First-principles data

## intermetallic La₂CoIn₈ in P4/mmm
GGA-PBEsol results
remark: without LO-TO splitting
highest Γ-point phonon frequency: 181 cm⁻¹

## intermetallic Ni₂Pd in P2/m
EAM (force field) results
remark: without LO-TO splitting
highest Γ-point phonon frequency: 276 cm⁻¹

## Pt5AlGe in P4/mmm
HSE06 hybrid DFT results
remark: without LO-TO splitting
highest Γ-point phonon frequency: 250 cm⁻¹

## AgReO4 in I41cd
PBE0 results
remark: doubtful: the cell isn't fully relaxed; without LO-TO splitting
highest Γ-point phonon frequency: 1030 cm⁻¹
lab value: AgReO4 (I41/a): highest zone-centre phonon 943 cm⁻¹ (powder, Raman)

## intermetallic Sr₂Hg₃ZnGa₄ in P4̄m2
GGA-PBEsol results
remark: without LO-TO splitting
highest Γ-point phonon frequency: 189 cm⁻¹

## intermetallic Co₂Cu₄Al in R3m
EAM (force field) results
remark: without LO-TO splitting
highest Γ-point phonon frequency: 294 cm⁻¹

## uranium rhenium boride (UReB₃) in P6₃/mmc, under biaxial strain of +2.4% in the (0001) plane
r2SCAN meta-GGA results
remark: without LO-TO splitting
highest Γ-point phonon frequency: 892 cm⁻¹

## SrCdSSe in R3m
MACE-MPA-0 (machine-learned potential) results
remark: without LO-TO splitting
highest Γ-point phonon frequency: 206 cm⁻¹

## intermetallic VFe₂ in I4/mmm
SevenNet-0 (machine-learned potential) results
remark: without LO-TO splitting
highest Γ-point phonon frequency: 249 cm⁻¹

## cerium iron ruthenium silicide (Ce₂FeRuSi₂) in P4̄m2
MACE-MPA-0 (machine-learned potential) results
remark: without LO-TO splitting
highest Γ-point phonon frequency: 352 cm⁻¹

## TaFeIrNi in Pmmm
PET-OMat-S (machine-learned potential) results
remark: without LO-TO splitting
highest Γ-point phonon frequency: 240 cm⁻¹

## NaUSe4 in R-3m
SevenNet-l3i5 (machine-learned potential) results
remark: doubtful: it relaxed to a cell whose proportions differ from the given one's by over 8%; without LO-TO splitting
highest Γ-point phonon frequency: 203 cm⁻¹

## Ti₄Si₂CN in P3̄m1
HSE12s results
remark: without LO-TO splitting
highest Γ-point phonon frequency: 681 cm⁻¹

## C₄₆H₅₄Si₂ in P1̄
PET-MAD-S 1.6+D3(BJ) (machine-learned potential) results
remark: without LO-TO splitting
highest Γ-point phonon frequency: 3210 cm⁻¹

## Y2Ni3RhB4C2 in C222
MACE-MPA-0 (machine-learned potential) results
remark: without LO-TO splitting
highest Γ-point phonon frequency: 1218 cm⁻¹

## In₅Al₃N₄As₄ in R3m
PET-OMAD-S (machine-learned potential) results
remark: without LO-TO splitting
highest Γ-point phonon frequency: 700 cm⁻¹

## Mg₆Te₅Se in C2/m
MACE-MPA-0 (machine-learned potential) results
remark: without LO-TO splitting
highest Γ-point phonon frequency: 253 cm⁻¹

## CuAu-ordered Ga₂PAs in P4̄m2
GFN1-xTB (tight binding) results
remark: without LO-TO splitting
highest Γ-point phonon frequency: 294 cm⁻¹

## Ti5Cu6Al in Immm
GGA-PBEsol results
remark: without LO-TO splitting
highest Γ-point phonon frequency: 322 cm⁻¹

## Ti5Rh3 in P4/mmm
MACE-MPA-0 (machine-learned potential) results
remark: without LO-TO splitting
highest Γ-point phonon frequency: 325 cm⁻¹

## intermetallic CoCu₅Ni₂ in I4/mmm
EAM (force field) results
remark: without LO-TO splitting
highest Γ-point phonon frequency: 296 cm⁻¹

## NaHSe in Cc
PET-OMAD-S (machine-learned potential) results
remark: without LO-TO splitting
highest Γ-point phonon frequency: 2257 cm⁻¹

## Cu7Pb in I4/mmm
r2SCAN meta-GGA results
remark: without LO-TO splitting
highest Γ-point phonon frequency: 226 cm⁻¹

## Cr2InC in R3m
GGA-PBEsol results
remark: without LO-TO splitting
highest Γ-point phonon frequency: 672 cm⁻¹